Calculated properties

formula; symmetry; system; theory; computed bandgap energy [eV]; observed
GaAlSb2; R3m; -; PBE+D3(BJ); 0.4; -
Ga2AlSb3; Imm2; -; PBE0; 1.6; -
wurtzite gallium monophosphide; P63mc; +2.4% uniaxial strain along [11-20]; GW (G0W0@LDA); 1.8; GaP (P63mc): band gap 2.19 eV (nanostructure, film, 10 K, photoluminescence excitation)
cinnabar mercury(II) telluride; -; -; GW (G0W0@PBE); 0.7; HgTe (phase not stated): band gap 0.0 eV (zero-gap material)
magnesium monoxide; R-3m; -; DFT (PBE); 3.9; MgO (rocksalt, Fm-3m): band gap 7.77 eV (300 K)
Mg6HgTe7; R3m; on the lattice of Cd6HgTe7; r2SCAN+D3(BJ); 1.0; -
Sc2SSeTe; R3m; -; HSE06 hybrid DFT; 1.7; -
alpha-tungstia; P4/nmm; -; GW (G0W0@PBE); 1.1; WO3 (P21/c): band gap 2.62 eV
CdPbSi2O7; C2; -; GW (G0W0@PBEsol); 2.3; -
TaV2MoO6; R3; +1% uniaxial strain along [0001]; DFT (PBEsol); 0.0; -
TaWS2Se2; P-6m2; -; LDA+SOC; 0.0; -
ScInN2; Cm; -; DFT (PBE); 1.5; -